Simulation summary

Compound & Symmetry & System & Theory & Remark & Result & observed \\
\hline
zinc-blende ZnSe & F$\bar{4}$3m & - & DFT-PBEsol & - & G$_{Hill}$ 28.81 GPa; VRH Young's modulus 75.38 GPa; elastic stiffness constant C$_{11}$ 89.38 GPa; elastic stiffness constant C$_{12}$ 53.53 GPa; elastic stiffness constant C$_{44}$ 39.61 GPa & shear modulus 28.5 GPa (polycrystal), Young's modulus 67 GPa (polycrystal, standard CVD), C11 82.8 GPa, C12 48.81 GPa (cubic, single crystal, 298 K), C44 44.1 GPa (cubic ZnS structure) \\
V$_{6}$AgSe$_{8}$ & R$\bar{3}$ & - & rMS-RPBEl & - & calculated E$_{gap}$ 0.00 eV & - \\
BaVAs$_{2}$O$_{8}$ & C2/m & at 10 GPa & DFT-PBEsol & - & cell volume per atom 12.3 Å^3/atom & BaVAs2O8 (P21/c) at ambient pressure: volume 13.99 Å³/atom (diffraction) \\
UAl$_{2}$ & Fd$\bar{3}$m & +1% uniaxial strain along [001] & hybrid DFT (HSE06) & - & magnetic moment per atom 1.08 μB per atom & - \\
Mn$_{5}$FeAu$_{2}$N$_{2}$ & I4/mmm & - & hybrid DFT (HSE06) & - & calculated E$_{gap}$ 0.00 eV & - \\
MgVRh$_{2}$ & Fm$\bar{3}$m & - & LDA (VWN) & - & DOS within ~0.2 eV of E$_{F}$ 1.268 states/eV per atom; average electron speed at the Fermi level 2.037 10⁵ m/s; spin polarization P close to the Fermi level 15.81 %; largest single-site spin moment (m$_{max}$) 0.177 μB & - \\
TaNb$_{3}$C$_{2}$N$_{2}$ & P3m1 & - & RPA@r²SCAN & - & ΔE$_{f}$ -0.74 eV atom⁻¹ & - \\
Sn6Ge7Pb3 & Pm & - & DFT (r2SCAN) & - & DOS within ~0.4 eV of E$_{F}$ 0.173 states/eV per atom & - \\
RuPdPt$_{6}$Ge$_{4}$ & Pm & - & DFT-PBEsol & - & ΔE$_{f}$ -0.36 eV atom⁻¹ & - \\
B7N3P3As & Imm2 & - & hybrid DFT (HSE06) & - & distance from phosphorus to the furthest atom in its first coordination sphere 1.901 Å & - \\
LaAu$_{2}$SbAs & P4/nmm & - & PET-OMat-S (machine-learned potential) & - & ΔE$_{f}$ -0.58 eV atom⁻¹ & - \\
Ti$_{3}$Pt & Cmcm & - & DFT-PBEsol & - & volumetric mass density 8.600 g/cm³; mean NN distance 2.598 Å; lattice constant a 2.948 Å; unit-cell parameter b 10.09 Å; c lattice constant 8.792 Å; d$_{avg}$ (Ti site to first-shell neighbours) 2.864 Å & - \\
ZrMoGe4 & F222 & - & DFT-PBEsol & - & DOS within ~0.2 eV of E$_{F}$ 0.446 states/eV per atom & - \\
ZrPtS$_{4}$ & C2/m & - & MACE-MPA-0+D3(BJ) (machine-learned potential) & - & highest zone-center phonon frequency of the computed cell 318.5 cm⁻¹; E − E(P2/m ordering) -20.83 meV atom⁻¹ & - \\
Ag3Mn3VS8 & R-3m & - & DFT (r2SCAN) & - & magnetic moment per atom 0.87 μB per atom & - \\
FeNi$_{2}$Se$_{4}$ & C2/m & spins up-up-down & DFT (r2SCAN) & - & DOS within ~0.4 eV of E$_{F}$ 0.531 states/eV per atom; spin polarization P close to the Fermi level 32.99 %; largest single-site spin moment (m$_{max}$) 3.231 μB & - \\
WMo3Se8 & P-6m2 & -2% biaxial strain in the (0001) plane & MGGAC & - & electron band mass 0.53 m_0 & - \\
PdSn$_{4}$ & Ccce & +3% uniaxial strain along [100], other dimensions held & DFT (r2SCAN) & doubtful & DOS within ~0.2 eV of E$_{F}$ 0.389 states/eV per atom & - \\
PrTeCl & P4/nmm & - & LC-ωPBE & - & magnetic moment per atom 0.67 μB per atom & - \\
Zr4FeIr3 & I4/mmm & - & DFT (r2SCAN) & without LO-TO splitting & highest phonon wavenumber at q = 0 (without LO–TO splitting) 257 cm⁻¹ & - \\
SrAsP$_{2}$ & P$\bar{1}$ & - & evGW0@PBEsol & - & calculated smallest valence-to-conduction band gap at the same k-point 1.473 eV & - \\
La$_{4}$CoAg$_{2}$ & C2/m & at 8 GPa & hybrid DFT (HSE06) & - & DOS within ~0.2 eV of E$_{F}$ 0.659 states/eV per atom & - \\
Pd$_{5}$AuSb & P4/mmm & - & DFT (r2SCAN) & - & elastic stiffness constant C$_{33}$ 192.2 GPa; elastic stiffness constant C$_{44}$ 61.00 GPa; Poisson's ratio from the Hill-averaged bulk and shear moduli 0.380; longitudinal wave velocity of the polycrystalline aggregate 4.215 km s⁻¹; v$_{t}$ (polycrystal) 1.854 km s⁻¹; Debye temperature Θ$_{D}$ from the average sound velocity 242.0 K & - \\
C18H8N4O2 & C2/m & -1% uniaxial strain along [100] & r²SCAN+D3(BJ) & doubtful & electron band mass 1.46 m_0 & - \\
CaPdPO$_{6}$ & P312 & -3.6% biaxial strain in the (0001) plane & PET-OMat-S (machine-learned potential) & - & cell volume per atom 11.3 Å^3/atom & - \\
Cu$_{2}$InGaO$_{4}$ & R$\bar{3}$m & - & DFT-PBEsol & - & calculated E$_{gap}$ 0.44 eV & - \\
Mg$_{3}$Ga$_{2}$P$_{4}$ & C2/c & at 6 GPa & DFT (r2SCAN) & - & hole effective mass m$_{h}$* harmonically averaged over directions 0.451 m_0 & - \\
C$_{6}$H$_{6}$N$_{2}$O$_{2}$ & Pna2$_{1}$ & at 4 GPa & HSE06+D3 & - & cell volume per atom 7.8 Å^3/atom & C6H6N2O2 (Pna21) at ambient pressure: volume 9.22 Å³/atom (100 K, diffraction) \\
Nb$_{8}$In & I4/mmm & - & DFT-PBEsol & - & cell volume per atom 17.9 Å^3/atom & - \\
SrY$_{2}$Se$_{4}$ & P2/m & - & DFT (r2SCAN) & - & v$_{t}$ (polycrystal) 2.492 km s⁻¹; Debye temperature Θ$_{D}$ from the average sound velocity 263.3 K & - \\
Na$_{2}$ZnSnSe$_{4}$ & I$\bar{4}$2m & I-42m order with 33% unlike pairs & MACE-MPA-0 (machine-learned potential) & - & ΔE$_{f}$ -0.70 eV atom⁻¹ & - \\
Ag$_{3}$P & Pm$\bar{3}$m & - & WC & - & lowest zone-centre optic mode frequency (negative when imaginary) -68.86 cm⁻¹ & - \\